Calculations on Cs<sub>2</sub>Pb<sub>2</sub>O<sub>3</sub> [I2<sub>1</sub>3] with r2SCAN yield a static dielectric constant κ of 9.2.

Calculations on RbTe [Pbam] with r2SCAN yield a computed band gap of 1.14 eV.

Calculations on B<sub>2</sub>S<sub>2</sub>Te<sub>9</sub> [C2] with r2SCAN+D3(BJ) yield a DOS within ~0.4 eV of E<sub>F</sub> of 0.445 states/eV per atom.

Calculations on Ti<sub>2</sub>BP [P6<sub>3</sub>/mmc] with HSE06 yield a second-order elastic constant C<sub>33</sub> of 350.0 GPa, a second-order elastic constant C<sub>44</sub> of 158.5 GPa, a Poisson's ratio ν<sub>H</sub> in the Hill approximation of 0.236, a polycrystalline P-wave velocity of 8.579 km s⁻¹, a shear sound speed (polycrystalline) of 5.044 km s⁻¹ and a Debye temperature Θ<sub>D</sub> from the average sound velocity of 703.4 K.

With TM, we obtain for nickel sulfarsenide [Pmn2<sub>1</sub>] a DOS within ~0.2 eV of E<sub>F</sub> of 0.601 states/eV per atom.

With MACE-MPA-0 (machine-learned potential), we obtain for LaEr<sub>2</sub>NC<sub>2</sub> [P-3m1] a second-order elastic constant C<sub>44</sub> of 34.91 GPa, a Poisson's ratio ν<sub>H</sub> in the Hill approximation of 0.309, a polycrystalline P-wave velocity of 4.375 km s⁻¹, a shear sound speed (polycrystalline) of 2.299 km s⁻¹ and a Debye temperature Θ<sub>D</sub> from the average sound velocity of 299.2 K.

With PBEsol, we obtain for La3P2 [C2/m] a V/N of 30.8 Å^3/atom.

With PBEsol, we obtain for AlN [F-43m] a V/N of 10.5 Å^3/atom. As measured, AlN (P63mc) has a volume of 10.43 Å³/atom (diffraction).

Calculations on BaLaAuTe3 [Cmcm] with HSE06 yield a computed band gap of 1.43 eV.

With PBEsol, we obtain for RuWO5 [Amm2] a Debye temperature Θ<sub>D</sub> from the average sound velocity of 529.0 K.

With PET-OMat-S (machine-learned potential), we obtain for Zr<sub>2</sub>VMo<sub>3</sub>N<sub>6</sub> [P312] a bulk elastic modulus of 288 GPa.

Calculations on titania [Pmmn] with MS1 yield a computed band gap of 3.59 eV. Experiment gives TiO2 (phase not stated) a band gap of 3.04 eV.

Calculations on CoBiTe [Pmn2<sub>1</sub>] with SevenNet-0 (machine-learned potential) (remark: doubtful: it relaxed to a cell whose proportions differ from the given one's by over 8%; without LO-TO splitting) yield a maximum zone-center phonon frequency (no LO-TO splitting) of 193 cm-1.

With HSE06, we obtain for BaAg<sub>2</sub>S<sub>2</sub> [P-3m1] a V/N of 24.2 Å^3/atom. As measured, it has a volume of 23.97 Å³/atom (diffraction).

With WC, we obtain for β-cristobalite-type germanium oxide [I-42d] (+2% biaxial strain in the (001) plane) a V/N of 16.4 Å^3/atom. Experiment gives unstrained GeO2 (P42/mnm) a volume of 9.22 Å³/atom (diffraction).

With r2SCAN, we obtain for GaAlS<sub>3</sub> [R3c] a hole effective mass (harmonic mean over directions) of 0.635 m0, a Voigt–Reuss–Hill shear modulus of 46.57 GPa, an E<sub>VRH</sub> of 121.4 GPa, a second-order elastic constant C<sub>11</sub> of 180.1 GPa and a second-order elastic constant C<sub>12</sub> of 79.70 GPa.

Calculations on In3Ga5Se5S3 [P3m1] (at 3 GPa) with HSE06+D3(BJ) (remark: without LO-TO splitting) yield a maximum zone-center phonon frequency (no LO-TO splitting) of 346 cm-1.

With SevenNet-l3i5 (machine-learned potential), we obtain for Li<sub>4</sub>AgAu<sub>3</sub>Se<sub>4</sub> [C2/m] a bulk elastic modulus of 30 GPa.

With r2SCAN+D3(BJ), we obtain for GeSiC<sub>2</sub> [P-6m2] (+1% uniaxial strain along [11-20], other dimensions held) a mean NN distance of 1.822 Å, a minimum first-shell coordination distance d<sub>min</sub> of Si of 1.822 Å and a distance from Si to its farthest first-shell neighbor of 1.828 Å.

With rev-vdW-DF2, we obtain for HfZr<sub>2</sub>Cu [P4/mmm] a DOS within ~0.4 eV of E<sub>F</sub> of 0.917 states/eV per atom.

With HSE06, we obtain for cubic antiperovskite Sr<sub>3</sub>SiO a heat of formation of -1.34 eV/atom.

Calculations on Pd<sub>3</sub>Cu [P6<sub>3</sub>/mmc] with PET-MAD-S 1.6 (machine-learned potential) (remark: without LO-TO splitting) yield a maximum zone-center phonon frequency (no LO-TO splitting) of 242 cm-1.

Calculations on MgZn<sub>2</sub>WN<sub>4</sub> [I-42m] with PBEsol (remark: without LO-TO splitting) yield a maximum zone-center phonon frequency (no LO-TO splitting) of 887 cm-1.

With PET-MAD-S 1.6 (machine-learned potential), we obtain for BaCaAg<sub>2</sub>AsP [C2/m] a V/N of 24.1 Å^3/atom.

With r2SCAN, we obtain for CoSbTe [P2<sub>1</sub>3] an average electron effective mass of 1.58 m0.

Calculations on MgCdZnTe<sub>3</sub> [R3m] with LDA yield a computed smallest valence-to-conduction band gap at the same k-point of 1.093 eV.

Calculations on Li3GdAs2 [P-3m1] with PBEsol yield a magnetic moment of 1.17 μB/atom.

With DD-r2SCANH, we obtain for NaIrSSe [R3m] a computed band gap of 1.60 eV.

With PBEsol+DMFT, we obtain for Sr<sub>2</sub>Li<sub>2</sub>CoO<sub>2</sub>S<sub>2</sub> [I4/mmm] (+0.75% uniaxial strain along [001]) a computed band gap of 1.79 eV.

With DD-PBE0, we obtain for CdSb<sub>2</sub>S<sub>4</sub> [C2/m] a computed band gap of 1.67 eV.

With HSE06, we obtain for Cu<sub>2</sub>HgTiSSe<sub>3</sub> [Cm] (+1.5% shear strain between [001] and [010]) a computed smallest valence-to-conduction band gap at the same k-point of 1.241 eV.

With PBEsol, we obtain for HfCuSn [P4/nmm] a bulk resistivity at room temperature of 25.8 micro-ohm cm.